Computed values

Formula  Space group  System  Functional  Remark  Volume per atom [Å^3/atom]  experiment
BiZnLiS4  I-4  pressure: 0.5 GPa  PBE  -  24.6  -
CdAl2O4  I-4  at 4 GPa  PBEsol  -  12.8  -
α-GaN  -  +2% equibiaxial strain in (0001)  RPBE+D3  -  12.4  unstrained GaN (P63mc): volume 11.52 Å³/atom (diffraction)
AlCuCo  F-43m  -  LDA  -  13.2  -
NbSnO4  Cmmm  at 3 GPa  SevenNet-0 (machine-learned potential)  -  12.3  -
WC-type TaC  -  -  r2SCAN  -  11.5  TaC (Fm-3m): volume 11.04 Å³/atom (diffraction)
Al2TaZr3C2  P3m1  -0.75% [0001] uniaxial strain  r2SCAN  -  16.4  -
AlGaPSb  P3m1  +3% equibiaxial strain in (0001)  PBEsol  -  25.6  -
MnS  Fm-3m  -  LDA  not the ground state  14.7  volume 17.82 Å³/atom (diffraction)
NiPtIr2Si4  Pm  -2% equibiaxial strain in (001)  PET-OMat-S (machine-learned potential)  -  14.0  -
NaCl-type SnSe  -  -  PET-OMat-S (machine-learned potential)  -  27.8  volume 27.27 Å³/atom (diffraction)
NbTi5  Pmmm  -  optB88-vdW  doubtful: it relaxed to a cell whose proportions differ from the given one's by over 8%  17.3  -
Hf2Ta3C5  C2/m  -  PET-MAD-S 1.6 (machine-learned potential)  -  11.6  -
MnKF3  P4/mmm  -  r2SCAN  -  14.6  MnKF3 (Pm-3m): volume 14.66 Å³/atom (190 K, diffraction)
IrSrBa2O6  Fm-3m  -  PBEsol  not the ground state  15.6  IrSrBa2O6 (R-3m): volume 15.63 Å³/atom (298 K, diffraction)
In2Ag  R3m  -  PBE  -  23.8  In2Ag (I4/mcm): volume 22.17 Å³/atom (diffraction)
TiSSe  P3m1  -  PBE+D3(BJ)  -  19.3  -
HfPtSi  Pnma  +2% biaxial strain in the (001) plane  PBEsol  -  16.2  unstrained HfPtSi (Pnma): volume 15.91 Å³/atom (diffraction)
CsI  Fm-3m  -  PBE  -  60.5  CsI (Pm-3m): volume 47.62 Å³/atom (diffraction)
Li2CdPd  Fm-3m  -  r2SCAN  -  15.0  -
Pb2ZrSnO6  P4/mmm  -  PET-OMAD-S (machine-learned potential)  -  13.9  -
ZrHf3O8  P-42m  -2.4% equibiaxial strain in (001)  r2SCAN  -  10.6  -
3C-SiC  -  -2.4% [001] uniaxial strain  PBEsol  -  10.2  unstrained SiC (F-43m): volume 10.35 Å³/atom (diffraction)
MoPAs  Cm  +0.8% [100] uniaxial strain  PBE  -  16.2  -
Zr2HfGeO8  P2/m  -  MACE-MPA-0+D3(BJ) (machine-learned potential)  -  12.1  -
NbTaP2O10  Pm  -  PET-MAD-S 1.6 (machine-learned potential)  -  12.2  -
AlB2-type YB2  -  -  r2SCAN  -  12.1  volume 11.98 Å³/atom (diffraction)
LiNa2ClBr2  P3m1  -3% equibiaxial strain in (0001)  PBE  -  22.9  -
WNbN2Cl2  Cm  +1.2% equibiaxial strain in (100)  vdW-DF-C09  -  15.1  -
Ti2SrEuO6  I-42m  -1% equibiaxial strain in (100)  MACE-MPA-0 (machine-learned potential)  -  12.1  -
CuO  P4_2/mnm  -  PET-MAD-S 1.6 (machine-learned potential)  -  11.8  CuO (C2/c): volume 9.85 Å³/atom (diffraction)
L1₁-ordered CuPt  -  -  WC  -  13.4  -